First-principles data

* cubic barium silicide BaSi$_2$ (P4$_3$32), neutral silicon self-interstitial, 24-atom cell: revPBE0 calculated maximum gap around the Fermi energy 0.816 eV, calculated occupied-unoccupied gap 0.816 eV [lab value: undoped BaSi2 (orthorhombic): band gap = 1.3 eV (polycrystal, resistivity vs temperature)]
* Cu4MnTe4 (I-42m), (001) surface, 11.8 Å film: BEEF-vdW (remark: doubtful: it includes the strain energy of another functional's geometry) specific surface energy 0.40 J/m^2
* rhombohedral titanium vanadium molybdenum carbide Ti$_2$VMoC$_4$ (R3m), tungsten-for-vanadium substitution, 1 in 4: DFT (r2SCAN) unit-cell parameter a 3.037 angstrom, unit-cell parameter c 29.94 angstrom, ⟨d⟩ from the doped site to its 6 NNs 2.139 angstrom, relative change in volume per atom 1.113 %
* orthorhombic tantalum niobium platinum silicide TaNbPt$_2$Si$_2$ (Pmn2$_1$): hybrid DFT (HSE06) (remark: doubtful: it includes the strain energy of another functional's geometry) ΔH$_f$ -0.91 eV per atom
* hexagonal intermetallic Mg$_6$YAg$_4$ (P-6m2): hybrid DFT (HSE06) N(E) within ~0.4 eV of E$_F$ 0.368 states/eV per atom
* RbNaCuP (P21/m): DFT (r2SCAN) unit-cell parameter a 6.224 angstrom, cell parameter along the b axis 5.264 angstrom, unit-cell parameter c 6.449 angstrom
* AgGa2Al3 (C2/m), (010) surface, 4.3 Å film: DFT (LDA) (remark: doubtful) N(E) within ~0.2 eV of E$_F$ 0.446 states/eV per atom
* monoclinic scandium indium selenide Sc$_3$In$_2$Se$_6$ (C2/m): DFT (r2SCAN) separation of the closest pair of atoms 2.688 angstrom
* TaRh2Ga (P4/mmm), (110) surface, 8.1 Å film: DFT (PBEsol) N(E) within ~0.2 eV of E$_F$ 0.740 states/eV per atom
* orthorhombic AsCu$_3$S$_4$, antimony-for-sulfur substitution (site 2 of 3), 1 in 16: DFT (PBEsol) N(E) within ~0.4 eV of E$_F$ 0.330 states/eV per atom
* hexagonal zirconium tantalum niobium nitride ZrTa$_2$NbN$_4$(11-20) slab (P-6m2), 6.0 Å film: HISS N(E) within ~0.2 eV of E$_F$ 0.361 states/eV per atom
* tetragonal intermetallic Ca$_2$PtPd (P4/mmm), zinc-for-palladium substitution, 1 in 8: DFT (r2SCAN) N(E) within ~0.4 eV of E$_F$ 0.276 states/eV per atom
* beta-InSe, gold-for-selenium substitution, 1 in 16: DFT (LDA) (remark: doubtful: the moment doesn't fit the electron count, so bands are partly filled on this k-mesh) calculated maximum gap around the Fermi energy 0.446 eV, calculated occupied-unoccupied gap 0.000 eV [lab value: undoped InSe (P63/mmc): band gap = 1.34 eV (12 K, photoluminescence)]
* Cs2SnHgBr6 (Fm-3m), neutral Sn interstitial, 40-atom cell: Hartree-Fock (remark: doubtful) total spin magnetic moment of the cell 2 μ_B
* Cd3HgSe2Te2 (Amm2), neutral O interstitial, 32-atom cell: DFT (r2SCAN) calculated maximum gap around the Fermi energy 0.635 eV, calculated occupied-unoccupied gap 0.635 eV
* Ta2NbW3 (Cmmm): MACE-MPA-0 (machine-learned potential) Voigt–Reuss–Hill shear modulus 92.67 GPa, Young's modulus (Voigt–Reuss–Hill average) 251.1 GPa, Poisson's ratio (Hill) 0.355, polycrystalline longitudinal elastic wave velocity v$_l$ 5.025 km/s, isotropic aggregate V$_S$ 2.385 km/s, Debye temperature from elastic constants 310.1 K